Computed values

Crystal  Symmetry  Case  Functional  Result  measured
orthorhombic RbCu2I2Br  Imm2  -  DD-r2SCANH with spin-orbit coupling  computed energy band gap 3.85 eV  -
ZrTiB4  P6/mmm  (10-12) surface  r2SCAN  electron work function 4.26 eV  -
MnAg3  Cmmm  (021) surface  r2SCAN  electron work function 4.01 eV  -
tetragonal LuHfAu4  P4/mmm  -  r2SCAN  B0 147 GPa  -
rhombohedral Hf5ReOs4  R-3m  -  r2SCAN  line resistivity at 8 nm linewidth and 300 K (square cross-section, r2SCAN) 25.3 μΩ cm  -
tetragonal GaZrNbO6  I-4  -  r2SCAN  magnetic moment 0.00 Bohr magnetons per atom  -
rhombohedral Sc2CuN  R-3m  -  r2SCAN  largest atomic magnetic moment 0.12 μB; magnetisation μ0M 0.00 T; absolute spin polarisation at the Fermi level 0.00 %; energetic preference for ferromagnetism over the lowest-lying alternative ordering -5 meV per magnetic atom  -
2H-TaS2(0001)  -  -  r2SCAN+rVV10  electron work function 6.12 eV  TaS2 (P63/mmc): work function 5.6 eV
hexagonal ErHg3(20-21)  P63/mmc  -  r2SCAN  surface energy γ 0.75 J/m^2  -
Ag2ZnGeTe4  I-4  -  r2SCAN+rVV10  atomic volume 30.0 Å³/atom  -
rhombohedral KPt2O3  R-3m  -  r2SCAN with the gap of HSE06, with independent particles  k_film(193 nm) 1.19; optical constant n of the film at a wavelength of 193 nm 1.75  -
monoclinic Sc3Se4  C2/m  -  r2SCAN  shear modulus μ 42 GPa; elastic modulus 101 GPa  -
rhombohedral Pb2SeS  R-3m  temperature: 900, bands: hse06, carriers: holes, doping: 19  phonons at Γ and the response to a field (r2SCAN+rVV10)  εs (AMSET input) 206.3; effective polar phonon energy 23 meV  -
rhombohedral NaAg3Ni2O6  R-3c  -  r2SCAN  shear modulus μ 40 GPa; elastic modulus 111 GPa  -
Cs2S  Fm-3m  -  HSE06+D3  atomic volume 42.1 Å³/atom  Cs2S (Pnma): volume 39.93 Å³/atom (diffraction)
Zn3ZrTi2N6  P31m  -  r2SCANh  ΔHf -1.07 eV/atom  -
Ge3SiTe6  P1  -  HSE06  computed energy band gap 1.77 eV  -
orthorhombic Sb2TeSe2  Pnma  temperature: 600, bands: hse06, carriers: electrons, doping: 19  AMSET without the carriers' screening of phonons (r2SCAN's bands fitted to HSE06's, with spin-orbit coupling)  n-type Seebeck coefficient S (10¹⁹ cm⁻³, 600 K, AMSET) -395 μV K⁻¹; peak n-type thermoelectric power factor S²σ at 600 K along the most favorable axis, from AMSET 22.9 μW/(cm K²); AMSET n-type PF_best/PF_worst at 600 K and the optimal doping for the best axis 5.3; peak dimensionless figure of merit for electron carriers at 600 K with an assumed phonon thermal conductivity κph 0.54  -
tetragonal Hg2CdZnTe4  I-42m  temperature: 600, bands: hse06, carriers: holes, doping: 19  strained cells' levels (r2SCAN, without spin-orbit coupling)  hole deformation potential 2.7 eV  -
orthorhombic SrCa2Co3N3  Cmmm  -  r2SCAN  largest atomic magnetic moment 1.37 μB; magnetisation μ0M 0.00 T; energetic preference for ferromagnetism over the lowest-lying alternative ordering -313 meV per magnetic atom  -
α-TiO(101)  C2/m  -  PBEsol  surface energy γ 1.36 J/m^2  -
rhombohedral YAg3Te3  R-3  -  G0W0 with spin-orbit coupling  computed energy band gap 1.68 eV  -
Cs4MgBi2  R-3m  (0001) surface  r2SCAN  IP 2.41 eV  -
trigonal Sr6CaY2O9  P-31m  -  r2SCAN+rVV10  ΔHf -3.07 eV/atom  -